Calculated properties

Compound	Space group	System	Theory	Remark	Result	experiment
ordered VSe0.5S0.5	Imm2	-	DFT-r2SCAN	-	density of states within about 0.2 eV of the Fermi energy 0.815 states/eV per atom; mean Fermi speed 3.116 10⁵ m/s	-
VNBr	-	sheet, on the lattice of NbNBr	DFT-PBE	-	density of states within about 0.2 eV of the Fermi energy 1.186 states/eV per atom; spin polarization near the Fermi level 100 %; highest spin moment of any atom 1.182 μ_B	-
Mg5In2	C2/m	biaxially strained by +3% in the (100) plane	DFT-PBE	-	calculated E_gap 0.00 eV	-
BaSrHfZrO6	Pmmm	-	DFT (LDA)	-	calculated minimum direct energy gap 3.389 eV	-
Pt3PdGeSi3	Pm	pressurized to 5 GPa	DFT-r2SCAN	-	density of states within about 0.2 eV of the Fermi energy 0.235 states/eV per atom	-
BiSbTe3	Cm	-	PBEsol+D3(BJ)	doubtful: it includes the strain energy of another functional's geometry	heat of formation -0.09 eV/atom	-
NbMoS4	-	ultrathin sheet	PET-OMAD-S (machine-learned potential)	-	heat of formation -1.05 eV/atom	-
Pb4S2SeTe	Cmmm	uniaxially strained by +2% along [010], zero transverse strain	DFT-PBEsol	-	E_strain 4.358 meV atom⁻¹; longitudinal stress in uniaxial tension (+) or compression (−) 2.401 GPa	-
LuCoGa5	P4/mmm	-3% strain applied along the [001] axis	DFT (LDA)	-	density of states within about 0.2 eV of the Fermi energy 0.274 states/eV per atom; E_strain 7.866 meV atom⁻¹; longitudinal stress in uniaxial tension (+) or compression (−) -5.358 GPa	-
MgCdCu2O4	R3m	-	PET-OMat-S (machine-learned potential)	-	Voigt–Reuss–Hill shear modulus 24.67 GPa; Young's modulus (Voigt–Reuss–Hill average) 68.94 GPa; single-crystal elastic constant C11 159.6 GPa; single-crystal elastic constant C12 92.86 GPa; single-crystal elastic constant C13 77.25 GPa; single-crystal elastic constant C33 191.9 GPa	-
beta-gallium oxide	-	-	DFT-PBE	doubtful: it includes the strain energy of another functional's geometry	heat of formation -1.78 eV/atom	formation enthalpy = -259.9 kcal/mol (298 K)
tin dioxide	Fd-3m	-	DFT-PBEsol	-	D_calc 2.915 g cm⁻³; ⟨dNN⟩ 1.910 Å; unit-cell edge length a 8.823 Å; ⟨dNN⟩ (Sn site, 4-fold coordination) 1.910 Å	SnO2 (P42/mnm): density = 6.99 g/cm³
MgHgSeTe	R3m	-	PET-OMAD-S (machine-learned potential)	-	wavenumber of the lowest-lying optical phonon at the Brillouin zone centre (negative if imaginary) 20.65 cm⁻¹	-
WVSe2Te2	P3m1	in the WMoSe2Te2 lattice	DFT-PBE	-	calculated E_gap 0.00 eV	-
water	Cmc21	-	MACE-MPA-0+D3(BJ) (machine-learned potential)	-	E − E(C2221) -34.59 meV atom⁻¹	-
Zr2Ag	I4/mmm	pressurized to 1.5 GPa	DFT-PBEsol	-	density of states within about 0.2 eV of the Fermi energy 0.647 states/eV per atom; mean Fermi speed 4.249 10⁵ m/s	-
PtSSe	-	ultrathin sheet, in-plane εxx = εyy = +1.5%	DFT-r2SCAN	-	calculated E_gap 1.62 eV	-
InGaAl2N4	Pm	biaxially strained by +1% in the (001) plane	PET-OMat-S (machine-learned potential)	-	atomic volume 12.3 Å³/atom	-
calcium hydride bromide	P63/mmc	-	PET-OMAD-S (machine-learned potential)	-	heat of formation -1.39 eV/atom	-
Ga2AlPAs2	P3m1	-	MACE-MPA-0 (machine-learned potential)	-	Voigt–Reuss–Hill shear modulus 38.62 GPa; Young's modulus (Voigt–Reuss–Hill average) 99.26 GPa; single-crystal elastic constant C11 138.5 GPa; single-crystal elastic constant C12 52.29 GPa; single-crystal elastic constant C13 42.55 GPa; single-crystal elastic constant C33 141.1 GPa	-
Ge3S2Te	P-3m1	-	DFT (LDA)	-	atomic volume 20.7 Å³/atom	-
C15 ZrZn2	-	-	DFT-r2SCAN	-	Poisson's ratio (Voigt–Reuss–Hill average) 0.271; vL (polycrystal) 5.119 km/s; polycrystalline transverse sound velocity 2.871 km/s; Debye temperature derived from elastic moduli 373.6 K	Debye temperature = 327 K (cubic Laves phase, MgCu2 type, polycrystal, calorimetric, at 0 K, zero field)
TiGe3O8	C2/m	in the SnGe3O8 lattice	DFT-PBE	-	calculated E_gap 1.46 eV	-
Tm9V4Ru	P63/mmc	-	DFT-PBE	-	heat of formation 0.07 eV/atom	-
BeZnSnGeP4	I-4	-	HSE06@PBE	-	calculated minimum direct energy gap 1.893 eV	-
zinc telluride	P6422	-	HSE06@PBE	-	calculated minimum direct energy gap 1.282 eV	ZnTe (F-43m): band gap = 2.26 eV
Be2BiI	P3m1	-	DFT (LDA)	doubtful: the gap is so narrow that the bands may be inverted	hole effective mass (harmonic mean over directions) 0.283 m_0	-
WMo2Si6	C222	-	DFT-PBEsol	-	longest W bond length in the first coordination shell 2.658 Å	-
PtSe2	-	sheet, -1.2% uniaxial strain in its plane, at right angles to a shortest lattice vector	GLLB-SC	doubtful: the k-points may have missed a band edge, or a crossing of bands	me* 0.30 m_0	-
ZrSiC2	P3m1	P3m1 order with 12% unlike pairs	DFT-PBE	-	atomic volume 13.4 Å³/atom	-
TiH2Br2	Cmmm	-	DFT-PBEsol	-	calculated minimum direct energy gap 0.614 eV	-
ordered WS1.25Se0.75	Cm	ordered Cm structure with 40% unlike-atom pairs	r2SCAN+D3(BJ)	-	energy per atom referenced to the Cm-ordered phase with 50% unlike pairs 3.042 meV atom⁻¹	-